| Formula | Space group | System | Theory | Remark | Calculated energy band gap [eV] | measured |
|---|---|---|---|---|---|---|
| vanadium diselenide | - | two-dimensional structure, constrained to the VS2 lattice | DFT (PBE) | - | 0.0 | - |
| Zr3TiSi4 | Pm | -3% uniaxial strain along [010] | r2SCAN meta-GGA | - | 0.0 | - |
| GeHf2O6 | C222 | - | DFT (PBE) | - | 4.5 | - |
| rock-salt lead telluride | - | - | DFT (PBEsol) | - | 0.7 | band gap 0.19 eV (rock salt, 4 K, earlier experiment) |
| intermetallic Mg3Lu | Pm-3m, #221 | - | PBE+U | - | 0.0 | - |
| IrRhCo2 | Cm | -2% uniaxial strain along [010] | DFT (PBEsol) | - | 0.0 | - |
| ruthenium cobalt palladium silicide RuCo2PdSi8 | Pmmm, #47 | - | DFT (PBEsol) | - | 0.0 | - |
| Pb2SbTaO6 | P4/mmm, #123 | constrained to the Ba2SbTaO6 lattice | SCAN | - | 0.0 | - |
| InGa3O6 | Cm | +1.5% uniaxial strain along [010] | HSE06@PBE | - | 3.2 | (In0.25Ga0.75)2O3 (alloy): band gap 4.55 eV (film) |
| β-sodium disulfide | P63/mmc, #194 | (0001)-plane biaxial strain: +1% | GW (G0W0@PBE) | - | 3.0 | - |
| strontium titanium tin oxide Sr2TiSnO6 | I4/m, #87 | - | HSE06 hybrid DFT | - | 4.5 | - |
| LaAsTe | Pnma, #62 | - | PBE+D3(BJ) | doubtful: the gap is so narrow that the bands may be crossed or inverted | 0.1 | - |